Simulation summary

The (11-20) surface of NaInF4 (R-3m) (3.9 Å film) was studied in DFT-PBE, where its ionization potential equals 8.48 eV.
a SnGeSb₂Te₅(010) slab (Cm) (12.4 Å thick film) was studied in DFT-r2SCAN, where its ionization potential equals 4.63 eV.
Within PBE+D3(BJ), a GeSiCSn(11-20) slab (P3m1) (3.8 Å thick film) is found to have an ionization potential of 4.73 eV.
Within DFT-r2SCAN, a TlYS₂(11-20) slab (R-3m) (4.0 Å thick film) is found to have an ionization potential of 5.70 eV.
Within HSE06@PBE, a tetragonal HfO₂(100) slab (7.2 Å thick film) is found to have an ionization potential of 7.13 eV.
Within PW91, a (110) film of InBi (about 10 Å thick, with As for the outermost Bi) is found to have an ionization potential of 4.65 eV.
Measurements on GaAs (F-43m) find an ionisation energy of 5.47 eV (single crystal, (110) face, cleaved surface, photoelectric yield spectra). Within DFT-HSE06, a SC16 GaAs(110) slab (Pa-3) (12.2 Å thick film) is found to have an ionization potential of 4.92 eV.
An ultrathin sheet of MoSSe (P6₃mc) (layer number N = 1) was studied in DFT-r2SCAN (remark: doubtful), where its ionization potential equals 5.46 eV.
Within DFT (LDA), an ultrathin sheet of GeAsSe is found to have an ionization potential of 5.86 eV.
When MoS2 (2H monolayer, P63/mmc) is measured, the ionisation energy is 6.02 eV (monolayer, UPS). Within r2SCAN+rVV10, an ultrathin sheet of 3R-MoS₂ (R3m) (N = 2 layers) (remark: doubtful) is found to have an ionization potential of 5.72 eV.
Within DFT-PBE, a TaIrSi₂(100) slab (Pmn2₁) (4.1 Å thick film) is found to have an ionization potential of 4.76 eV.
Within DFT-PBEsol, an ordered CdSe₀.₂Te₀.₈(11-20) slab (R3m) (9.2 Å thick film) is found to have an ionization potential of 5.41 eV.
In experiments on MgO (Fm-3m), the ionisation energy is 6.7 eV (MIES). Within DFT-PBE, a wurtzite MgO(10-10) slab (P6₃mc) (8.6 Å thick film) is found to have an ionization potential of 5.42 eV.
An ultrathin sheet of Cr₂O₅ (Pmmn) (layer number N = 1) was studied in revPBE (remark: doubtful), where its ionization potential equals 6.37 eV.
an InGa₂AlP₄(010) slab (Cm) (9.8 Å thick film) was studied in DFT-PBEsol, where its ionization potential equals 5.45 eV.
a Zn₃Si₂GeN₆(10-10) slab (P31m) (4.7 Å thick film) was studied in r2SCAN+D3(BJ), where its ionization potential equals 5.80 eV.
An ultrathin sheet of BiSb₃S₃Te₃ (Cm) (N = 2 layers) was studied in HSE06@PBE (remark: doubtful: the step to a band edge, which was taken from another method's bands, may not hold here), where its ionization potential equals 4.43 eV.
A thin (001)-oriented layer of Sc₂InN₃ (~10 Å slab cut parallel to the {110} planes of the cubic parent structure) was studied in DFT-PBEsol, where its ionization potential equals 3.78 eV.
The (100) surface of SnSiO4 (I-4) (13.1 Å film) was studied in HSEsol, where its ionization potential equals 9.34 eV.
A sheet of Sn2SSe (Pmc21) (2 layers) was studied in PBE0@PBE (remark: doubtful), where its ionization potential equals 5.09 eV.
Within rVV10, V_Te (q = 0) (next to 2 Bi and 1 Sb) in a sheet of BiSbSeTe₂ (20-site supercell) (remark: doubtful) is found to have an ionization potential of 4.84 eV.
an ordered In₀.₂₅Al₀.₇₅As(010) slab (Cm) (8.2 Å thick film) was studied in DFT-PBEsol, where its ionization potential equals 5.31 eV.
a CsTlClBr(110) slab (P4mm) (3.4 Å thick film) was studied in HSE06@PBE, where its ionization potential equals 5.87 eV.
an YSc₂N₃(010) slab (Immm) (9.4 Å thick film) was studied in revPBE, where its ionization potential equals 2.89 eV.
Within DFT (LDA), a monoclinic Ga₂O₃(100) slab (11.9 Å thick film) is found to have an ionization potential of 7.38 eV.
a GeSc₂Se₂Te₂(100) slab (Imm2) (8.4 Å thick film) was studied in optB88-vdW, where its ionization potential equals 4.52 eV.
The (110) surface of K6Cl5Br (P2/m) (7.9 Å film) was studied in DFT-HSE06, where its ionization potential equals 6.26 eV.
Experiment gives ZnSe (F-43m) an ionisation energy of 6.7 eV (approximate). a wurtzite ZnSe(10-10) slab (13.8 Å thick film) was studied in DFT-PBE, where its ionization potential equals 5.65 eV.
Within SCAN, an ultrathin sheet of ordered InSe₀.₅S₀.₅ (Pm) (N = 2 layers) is found to have an ionization potential of 6.07 eV.
a matlockite-type SrFBr(100) slab (P4/nmm) (4.2 Å thick film) was studied in rVV10, where its ionization potential equals 7.07 eV.
a KO₄Cl(001) slab (Pnma) (7.3 Å thick film) was studied in DFT-PBE, where its ionization potential equals 7.29 eV.
Within DFT-PBE, an ultrathin sheet of WSe₂ is found to have an ionization potential of 5.07 eV.